DFT results

When Zr2GeSiO8 (C2/m) is calculated with DFT-r2SCAN, the atomic volume is 10.7 Å³/atom.

When ordered Mo0.75W0.25O3 (Cm) (-1.2% biaxial strain in the (001) plane) is calculated with r²SCAN+SOC, the atomic volume is 14.0 Å³/atom.

We ran DFT-r2SCAN on CsRb2KI4 (Cmmm) and found that its atomic volume is 51.0 Å³/atom.

When Cs3WO3F3 (R3) is calculated with r²SCAN+D3(BJ), the atomic volume is 21.3 Å³/atom.

Measurements on InP (F-43m) find a volume of 25.03 Å³/atom (diffraction). We ran CHGNet 0.3.0 (machine-learned potential) on zinc-blende InP (F-43m) and found that its atomic volume is 26.4 Å³/atom.

We ran DFT-PBEsol on CuInGe2O6 (R3) and found that its atomic volume is 10.2 Å³/atom.

We ran SOGGA11 on In3Al2P2Sb3 (R3m) and found that its atomic volume is 28.8 Å³/atom.

When In2Ga2NAs3 (Cm) is calculated with SG4, the atomic volume is 21.6 Å³/atom.

When PtPdSi (P4/nmm) is calculated with DFT-PBEsol, the atomic volume is 14.3 Å³/atom.

We ran DFT-HSE06 on RuPd2NiGe2 (P-4m2) and found that its atomic volume is 14.3 Å³/atom.

We ran DFT (LDA) on BiGaO3 (Cm) and found that its atomic volume is 12.7 Å³/atom.

We ran DFT-PBEsol on Y2La2ON3 (Pm) and found that its atomic volume is 15.8 Å³/atom.